Formula  Space group  Case  Functional  Result  measured
Ru3CoNi4  P2/m  Cu substituting for Ni (next to 4 Ni and 8 Ru), 1 in 16  PBEsol  a-axis lattice constant 4.439 Å; unit-cell edge length b 2.525 Å; unit cell dimension c 8.422 Å; doped-site bond distance d<sub>avg</sub>, averaged over the 12 nearest neighbours 2.567 Å; per-atom volume change ΔV/V<sub>0</sub> 0.315 %  -
monoclinic O<sub>6</sub>Pb<sub>2</sub>SSe  Pm  -  PBEsol  mean atomic volume 15.0 A^3/atom  -
monoclinic Mg-Ni compound Mg<sub>4</sub>Ni<sub>3</sub>  C2/m  -  r2SCAN  electronic density of states near the Fermi level (within about 0.2 eV) 0.601 states/eV per atom  -
(110)-oriented cubic cesium hexachlorohafnate surface  Fm-3m  d<sub>slab</sub> = 10.9 Å  PBEsol  average nearest-neighbor distance 2.680 Å; slab thickness between the outermost nuclei 10.68 Å; separation of the closest pair of atoms 2.404 Å  -
molybdenite (molybdenum(IV) sulfide)  P6<sub>3</sub>/mmc  phosphorus at the sulfur position (P<sub>S</sub>), x_P = 25%  WC  computed gap between the highest occupied and lowest unoccupied levels 0.000 eV  -
trigonal Hf-Ru compound Hf<sub>3</sub>Ru<sub>2</sub>  P-3  cobalt at the ruthenium position (Co<sub>Ru</sub>) (8-fold site), substituted fraction x = 1/12  PET-OMat-S (machine-learned potential)  substitution energy -0.43 eV  -
(010)-oriented monoclinic Nb-W-Mo compound NbW<sub>2</sub>Mo<sub>2</sub> surface  Cm  d<sub>slab</sub> = 9.0 Å  r2SCAN  electronic density of states near the Fermi level (within about 0.2 eV) 0.743 states/eV per atom  -
Th-Pb compound ThPb  -  thin film exposing the (11-20) face, thickness of about 9 Å, with substitution of the outermost Pb by Sn  PBEsol  electronic density of states near the Fermi level (within about 0.2 eV) 0.839 states/eV per atom  -
trigonal C<sub>2</sub>SiTa  P3m1  neutral vacancy on the silicon sublattice (V<sub>Si</sub>), 36-atom supercell  vdW-DF-cx  electronic density of states near the Fermi level (within about 0.4 eV) 0.331 states/eV per atom  -
(11-20)-oriented hexagonal lithium scandium sulfide LiScS<sub>2</sub> surface  P-6m2  d<sub>slab</sub> = 17.4 Å  PBEsol  average nearest-neighbor distance 2.475 Å; slab thickness between the outermost nuclei 15.94 Å; separation of the closest pair of atoms 2.373 Å  -
trigonal ordered W<sub>0.5</sub>Mo<sub>0.5</sub>Se<sub>0.5</sub>Te<sub>1.5</sub>  P3m1  neutral tungsten-on-molybdenum antisite defect (W<sub>Mo</sub>), 24-atom supercell  PBE0@PBE  computed width of the largest electronic gap close to E<sub>F</sub> 1.741 eV; computed gap between the highest occupied and lowest unoccupied levels 1.741 eV  -
monoclinic As<sub>5</sub>Ga<sub>3</sub>In<sub>3</sub>Sb  Pm  -  PET-OMat-S (machine-learned potential)  mean atomic volume 27.7 A^3/atom  -
rhombohedral Sb<sub>2</sub>SeTe<sub>2</sub>  R-3m  atomically thin sheet, 3L  PBE+D2  computed band gap E<sub>g</sub> 0.38 eV  bulk Sb2SeTe2 (alloy, R-3m): band gap = 0.42 eV (98 K, FTIR)
(110)-oriented anatase-type zirconium oxide surface  I4<sub>1</sub>/amd  d<sub>slab</sub> = 4.2 Å  HSE06@PBE  valence band maximum below the vacuum level 6.52 eV  -
beta-germanium(IV) nitride  -  neutral vacancy on the nitrogen sublattice (V<sub>N</sub>) (site 2 of 2), 28-atom supercell  PBE  average displacement of first-nearest-neighbor atoms away from the defect site -0.095 Å; max. displacement of host atoms 0.117 Å  -
monoclinic tungsten molybdenum vanadium oxide WMo<sub>2</sub>VO<sub>8</sub>  Cm  -  PBE+D3(BJ)  mean atomic volume 11.2 A^3/atom  -